Simulation summary

When TaNO (C2/m) is measured, the band gap is 2.03 eV (powder, optical). We ran HSE06@PBE on TaNO in No. 12 and found that its computed bandgap is 3.57 eV.
When GaAlNP in No. 156 (+0.8% (0001) biaxial strain) is calculated with hybrid DFT (HSE06), the computed bandgap is 0.00 eV.
When Al4AsN3 in P-43m is calculated with MACE-MPA-0 (machine-learned potential), the volume per atom is 12.9 A^3/atom.
When tantalum monosulfide in No. 62 is calculated with PET-MAD-S 1.6 (machine-learned potential), the volume per atom is 15.9 A^3/atom.
When RuAl (Pm-3m) is measured, the volume is 13.39 Å³/atom (diffraction). We ran DFT (PBE) on B2 ruthenium aluminide and found that its volume per atom is 13.5 A^3/atom.
Experimentally, InSe (phase not stated) has a formation enthalpy of -118 kJ/mol (powder, 298.15 K, uncertainty 13 kJ/mol, auxiliary data not documented, oxygen combustion calorimetry). When indium monoselenide in No. 58 is calculated with AM05 (remark: doubtful: it relaxed to a cell whose proportions differ from the given one's by over 8%), the formation energy from the elements is -0.51 eV per atom.
We ran PET-OMat-S (machine-learned potential) on L10 NiCu (-0.8% (001) biaxial strain) and found that its lowest optical phonon frequency at Γ (imaginary shown as negative) is 195.7 cm⁻¹.
We ran DFT (PBEsol) on Bi3Sb in No. 160 (+1.5% (0001) biaxial strain) and found that its volume per atom is 33.8 A^3/atom.
When Zn3Al2SnO8 in No. 8 is calculated with DFT (LDA), the computed smallest direct gap is 1.786 eV.
We ran DFT (PBE) on CoAl4 in No. 12 (at p = 10 GPa) and found that its average DOS within approximately ±0.2 eV of the Fermi level is 0.392 states/eV per atom.
When La2TiFeO6 in P4/mmm is calculated with DFT (LDA), the formation energy from the elements is -3.27 eV per atom.
When unstrained CdTe (zincblende, F-43m) is measured, the hole mass is 0.66 m_e. When hexagonal cadmium telluride (-2% (0001) biaxial strain) is calculated with DFT (LDA), the m_h* (harmonic average over directions) is 0.161 m_0, the energy difference ΔE with respect to the unstrained lattice is 6.583 meV per atom and the avg. in-plane stress (+ = tension) is -1.604 GPa.
We ran DFT (PBEsol) on FeCoPtNi in No. 47 (biaxially strained by +2.4% in the (010) plane, cell otherwise fixed) and found that its average distance from each atom to its closest neighbor is 2.573 angstrom, its shortest bond length from Co to its first coordination sphere is 2.573 angstrom and its d_max from Co to its first coordination shell is 2.632 angstrom.
We ran DFT (r2SCAN) on MnPtTe2 in No. 51 (uniaxial strain ∥ [100]: +2%) (remark: doubtful: it relaxed to a cell whose proportions differ from the given one's by over 8%) and found that its magnetic moment is 1.08 μB per atom.
We ran PBE+D3(BJ) on ordered AlSe0.25S0.75 in No. 156 (in the Ga4SeS3 lattice) (remark: without LO-TO splitting) and found that its highest Γ-point phonon frequency is 486 cm⁻¹.
We ran DFT (PBEsol) on Ag3Cu3Sn2 in No. 25 (+1% (001) biaxial strain) and found that its average DOS within approximately ±0.2 eV of the Fermi level is 0.255 states/eV per atom and its avg. in-plane stress (+ = tension) is 1.021 GPa.
We ran PET-MAD-S 1.6 (machine-learned potential) on W2MoTi3Si3 in I4mm and found that its lowest optical phonon frequency at Γ (imaginary shown as negative) is 66.27 cm⁻¹.
We ran GFN1-xTB (tight binding) on zinc-blende Si0.5Ge0.5 in No. 216 (+0.8% (001) biaxial strain) and found that its computed smallest direct gap is 1.839 eV.
When Pb2ZrTiO6 in I4mm is calculated with mBJ, the computed bandgap is 2.99 eV.
We ran DFT (PBE) on rhombohedral barium titanate (-1.6% (10-10) biaxial strain) and found that its lowest optical phonon frequency at Γ (imaginary shown as negative) is 141.8 cm⁻¹.
When SbB5N6 in No. 156 is calculated with r²SCAN+D3(BJ)-ATM+SOC, the formation energy from the elements is -0.59 eV per atom.
When ordered PtGe0.5Si0.5 in No. 51 is calculated with PET-OMat-S (machine-learned potential), the volume per atom is 15.8 A^3/atom.
When disilicon carbide in No. 156 is calculated with SCAN, the average DOS within approximately ±0.4 eV of the Fermi level is 0.141 states/eV per atom.
When a sheet of Zr2S3Se is calculated with PET-MAD-S 1.6 (machine-learned potential), the formation energy from the elements is -1.75 eV per atom.
Experiment gives MgZn2O3 (alloy, P63mc) a band gap of 3.99 eV (film, optical transmission). We ran mBJ on MgZn2O3 in No. 156 (at p = 2 GPa) and found that its computed bandgap is 3.02 eV.
Experimentally, Fe3Si (DO3, Fm-3m) has an ordered moment of 2.3 μB (for Fe, B site, neutron diffraction). When triiron silicide in No. 221 is calculated with DFT (PBE), the average DOS within approximately ±0.2 eV of the Fermi level is 0.697 states/eV per atom, the ⟨v_F⟩ is 2.673 10⁵ m/s, the near-E_F spin polarization is -60.03 % and the largest local magnetic moment (spin contribution) is 2.168 μB.
We ran DFT (PBEsol) on In4Al2P3As3 in Cm and found that its formation energy from the elements is -0.29 eV per atom.
As measured, AgTe (Pnma) has a band gap of 0.73 eV (orthorhombic). We ran HSE06@PBE on empressite (AgTe) and found that its computed smallest direct gap is 0.788 eV.
We ran DFT (PBE) on ordered Mg0.5Zn0.5F2 in No. 113 (-1% (001) biaxial strain) and found that its unit-cell parameter a is 4.699 angstrom, its lattice parameter c is 6.321 angstrom, its calculated density is 3.942 g/cm³, its average distance from each atom to its closest neighbor is 2.016 angstrom, its shortest bond length from Mg to its first coordination sphere is 2.005 angstrom and its d_max from Mg to its first coordination shell is 2.024 angstrom.
We ran BLYP on Hg2Sn2S3Te in Pmmm and found that its average DOS within approximately ±0.2 eV of the Fermi level is 0.276 states/eV per atom.
When ZnCuSi in No. 189 is calculated with DFT (PBEsol), the volume per atom is 13.8 A^3/atom.
When WNbSSe3 in No. 156 is calculated with PET-OMAD-S (machine-learned potential) (remark: doubtful: it includes the strain energy of another functional's geometry), the formation energy from the elements is -0.80 eV per atom.